First-principles data

| compound | space group | case | theory | result | experiment |
|---|---|---|---|---|---|
| CaMoO3 | Pnma | - | HSE06 hybrid DFT | largest atomic moment 0.98 μB; magnetisation 0.00 T; lead of parallel spins over the best other order -106 meV per magnetic atom | - |
| Ti3Mn3O | Fd-3m | double counting: fixed, bands: pbesol, kelvin: 600 | PBEsol+DMFT at 600 K with a fixed double counting | magnetic ions' share of the states at the poorer edge of the gap by DMFT, taken as 0 if there is no gap or a wide band sets it 0.00 % | - |
| MgSiO3 | P2_1/c, no. 14 | - | r2SCAN meta-GGA | volume 11.0 Å³/atom | MgSiO3 (Pbca): volume 10.42 Å³/atom (diffraction) |
| NaK2P | P6_3/mmc, no. 194 | - | r2SCAN meta-GGA | density 1.82 g/cm³; energy above competing phases -21 meV/atom; cohesive energy 1.96 eV/atom | - |
| σ-Ni2P2O7 | P2_1/c, no. 14 | - | r2SCAN+U | energy of formation -2.10 eV/atom | - |
| RuGa2OS2 | P2_1, no. 4 | - | r2SCAN+rVV10 | net moment 0.00 μB/atom | - |
| Hg2Te | Cmcm, no. 63 | - | r2SCAN+rVV10 | net moment 0.00 μB/atom | - |
| TaFe2 | P63/mmc | (11-21) surface | r2SCAN meta-GGA | surface energy 3.00 J/m2 | - |